Calculated properties

## InGaS2 in P-1
r2SCAN meta-GGA results
calculated least direct gap: 2.22 eV

## Ca3Mg3W2O12 in Ia-3d, temperature: 300
Boltzmann equation in PET-MAD, on a structure that the potential relaxed and DFT didn't results
mean lattice thermal conductivity at 300 K by the Boltzmann equation in a learned potential: 2.71 W/(m K)
lattice thermal conductivity in its best direction at 300 K by the Boltzmann equation in a learned potential: 2.71 W/(m K)
lattice thermal conductivity in its worst direction at 300 K by the Boltzmann equation in a learned potential: 2.71 W/(m K)
ratio of the best direction's lattice thermal conductivity to the worst's at 300 K by the Boltzmann equation in a learned potential: 1.00
mean lattice thermal conductivity with one isotope of each element at 300 K by the Boltzmann equation in a learned potential: 2.72 W/(m K)
mean width of the phonons, as a share of their frequency, at 300 K by the Boltzmann equation in a learned potential: 3.4 %

## 1T-Lu2CCl2 in P-3m1
r²SCAN+rVV10, averaged at 300 K results
mean hole mass: 2.46 mₑ

## Hf4CN2S2 in R-3m, wavelength: 633, thickness: 10
r2SCAN meta-GGA results
share of sunlight that a flat surface absorbs: 59 %
transmittance of daylight through a film 10 nm thick: 62 %
width of the hyperbolic range of photon energy: 0.65 eV
contrast of the reflectance between polarisations at 633 nm: 21 points

## K4CaMg3F12 in Im-3m
a learned potential, quasi-harmonic to first order, on a structure that the potential relaxed and DFT didn't results
thermal expansion along c at 300 K by a learned potential: 16.7 10⁻⁶/K

## V6TcSi in Pm-3
anisotropic Eliashberg theory in PBEsol results
superconducting temperature by anisotropic Eliashberg theory: 1.3 K

## mercury(II) bromide iodide in Pmmn
HSE06 hybrid DFT results
calculated band gap: 1.9 eV
experiment: HgIBr (alloy, Cmc21): band gap = 2.7 eV (approximate absorption edge from UV-vis diffuse reflectance)

## BeV2O6 in C2
r²SCAN+rVV10 results
energy of formation: -2.5 eV/atom

## tungsten trioxide in Amm2
r2SCAN meta-GGA results
net moment: 0.0 μB/atom

## titanium nitride fluoride in P4/nmm
r²SCAN+rVV10 results
energy of formation: -2.5 eV/atom

## TiSb2O6 in P3
r²SCAN+rVV10 results
volume: 13 Å³/atom

## LiBeB4N5 in Pbcm
HSE06 hybrid DFT results
calculated band gap: 5.1 eV